[DFT-LDA] Ba₃Sr₂Ti₅O₁₅ (C2/m): lattice constant a = 16.549 Å, lattice constant b = 5.521 Å, lattice constant c = 6.763 Å, cell angle β = 105.80 degrees
[GLLB-SC] Rb₂Zn₃(SeO₃)₄ (P2₁/c), at the r2SCAN geometry: computed least direct gap = 6.67 eV
[DFT (r2SCAN)] ScCl3 (R-3): cohesive energy = 4.43 eV per atom [experimental value: cohesive energy = 4.45 eV per atom (heats of formation)]
[revPBE+D3] hafnium indium carbide MAX phase: volume = 17 Å³/atom
[PBE+U] skutterudite cobalt triphosphide: bulk modulus = 144 GPa [experimental value: bulk modulus = 152 GPa (skutterudite)]
[DFT (PBEsol)] Ni₃Sn₄ (C2/m): volume = 17 Å³/atom [experimental value: volume = 17.86 Å³/atom (diffraction)]
[r2SCAN+rVV10] calcite-type nickel(II) carbonate: formation energy = -1.5 eV/atom [experimental value: formation enthalpy = -1.44 eV/atom (298.15 K)]
[DFT (PBE)] ScNi (Pm3̄m): lattice constant a = 3.169 Å [experimental value: a = 3.171 Å (CsCl type)]
[r2SCAN+rVV10, corrected for spin-orbit coupling] CdI2-type titanium ditelluride: formation energy = -0.8 eV/atom [experimental value: formation enthalpy = -50.9 kcal/mol]
[rVV10] rock-salt EuS (Fm-3m): TO phonon at Γ = 207 cm⁻¹ [experimental value: zone-centre TO phonon = 186.5 cm⁻¹ (cubic, 2 K, IR measurement)]
[B3LYP] rock-salt samarium monosulphide (Fm3̄m), 4f states included as valence states: bulk modulus = 47 GPa [experimental value: bulk modulus = 47.5 GPa (black (semiconducting), approximate)]
[DFT (PBEsol)] Heusler Ni₂NbGa (Fm3̄m): formation energy = -0.4 eV/atom